compound & space group & system & measured & method & remark & result \\
\hline
SnSb$_2$S$_2$Te$_2$ & - & nanosheet, under an in-plane biaxial strain of +0.5% & - & GGA-PBEsol & - & strain energy per atom 0.293 meV/atom; mean in-plane 2D stress (positive = tensile) 0.501 N/m \\
MoPb2 & P6222 & - & - & PET-OMAD-S (machine-learned potential) & - & bulk modulus K 101 GPa \\
Li$_2$Cr$_3$NbO$_8$ & No. 166 & fixed Li$_2$Ti$_3$NbO$_8$ cell & - & GGA-PBE & - & largest single-site spin moment (m$_{max}$) 2.813 Bohr magnetons \\
In$_2$GaAlSe$_6$ & No. 187 & - & - & PBEsol+D3 & - & formation energy from the elements -0.5 eV atom⁻¹ \\
SnO$_2$ & No. 164 & - & SnO2 (cassiterite, P42/mnm): density = 7 g/cm³ (synthetic) & PBE+D3(BJ) & - & ρ 6.100 g cm⁻³; average nearest-neighbor distance 2.117 angstrom; cell length a 3.222 angstrom; unit-cell parameter c 4.564 angstrom; mean O-site bond distance (CN = 3) 2.117 angstrom \\
NaIO2H2 & Cmcm & on the lattice of NaIO2F2 & - & GGA-PBEsol & doubtful & direction-averaged hole mass m$_h$ (harmonic mean) 1.288 m0 \\
brucite H2MgO2 & P-3m1 & - & C33 = 46.3 GPa (brucite, trigonal, single crystal, 300 K, Brillouin scattering), C44 = 21.7 GPa (brucite, trigonal, single crystal, 300 K, Brillouin scattering) & r2SCAN+rVV10 & - & C$_{33}$ 79.71 GPa; C$_{44}$ 31.99 GPa; Poisson's ratio (Hill) 0.200 \\
ordered Ge$_{0.75}$Si$_{0.25}$O$_2$ & No. 148 & uniaxial strain ∥ [1-100]: +1.6% & - & PBE+D3 & - & direction-averaged hole mass m$_h$ (harmonic mean) 0.763 m0 \\
NiAs2O6 & P-31m & +1% biaxial strain in the (0001) plane & - & GGA-PBE & - & volume per atom 10 Å³/atom \\
CuInW$_2$O$_8$ & No. 3 & uniaxial strain ∥ [001]: -1% & unstrained CuInW2O8 (C2/c): volume = 11.68 Å³/atom (diffraction) & GGA-PBE & - & volume per atom 12 Å³/atom \\
TaNbBi2O10 & Pm & - & - & GGA-PBEsol & - & formation energy from the elements -1.7 eV atom⁻¹ \\
Ga$_6$P$_5$As & No. 115 & - & - & SevenNet-0 (machine-learned potential) & - & volume per atom 21 Å³/atom \\